First-principles data

Formula, Symmetry, Case, measured, Functional, Remark, Result
trigonal Ti3Se5Te, P3m1, -, -, rVV10, -, elastic constant C33 42.59 GPa; elastic constant C44 12.73 GPa; Hill-averaged Poisson ratio 0.252
orthorhombic VTl3O4, Imm2, under uniaxial strain of -1.5% in the [100] direction, -, r²SCAN, -, first-shell V bond distance (max.) 1.727 Å; avg. transverse strain εT 0.557 %
Ti2CoGa, F-43m, -, -, r²SCAN, doubtful, formation energy -0.30 eV atom⁻¹
cubic GaZnTiCa, F-43m, -, -, TPSS, -, mean atomic volume 19.1 Å3/atom
TiO2-II, Pbcn, -, "TiO2 (P42/mnm): volume 10.39 Å³/atom (300 K, diffraction)", mBEEF, -, mean atomic volume 10.2 Å3/atom
trigonal Sr3S2Se, P-3m1, -, -, PET-OMAD-S (machine-learned potential), -, formation energy -2.16 eV atom⁻¹
orthorhombic Al2Ga3InN6, Pmm2, -, -, DD-r²SCANH, -, computed minimum direct band gap 3.223 eV
tetragonal ZnBa4O5, I4, -, -, GGA-PBEsol, -, formation energy -2.25 eV atom⁻¹
trigonal SrBa2As2, P-3m1, -, -, r²SCAN, -, shear sound speed (polycrystalline) 1.660 km/s; θD from elastic constants 166.9 K
tetragonal LiY2Mg, P4mm, -, -, LAK, -, density of states N(E) averaged over approximately EF ± 0.2 eV 1.169 states/eV per atom; mean carrier speed at the Fermi energy 2.502 10⁵ m/s
orthorhombic AuCs2Br, Cmcm, -, -, DD-r²SCANH, -, computed minimum direct band gap 1.885 eV
Heusler AlRu2Nb, -, "uniaxially strained by +1.6% along [001], zero transverse strain", -, r²SCAN, -, "density of states N(E) averaged over approximately EF ± 0.2 eV 0.042 states/eV per atom; total energy per atom referenced to zero strain 4.930 meV atom⁻¹; uniaxial stress (+ tensile, − compressive) 6.666 GPa"
Mn4Rh4BiSb3, P-43m, -, -, PET-OMat-S (machine-learned potential), without LO-TO splitting, top zone-centre optical mode 204 cm-1
rhombohedral GeTe, -, "+1.8% shear, axes [11-20] and [1-100]", -, GGA-PBEsol, -, computed minimum direct band gap 0.520 eV
orthorhombic CTe2, Ibam, -, -, r²SCAN+D3(BJ), without LO-TO splitting, top zone-centre optical mode 1077 cm-1
monoclinic Sb2TlO4F, C2/m, -, -, SevenNet-0 (machine-learned potential), -, lowest Γ-point phonon frequency excluding acoustic modes (imaginary reported as negative) 36.14 cm-1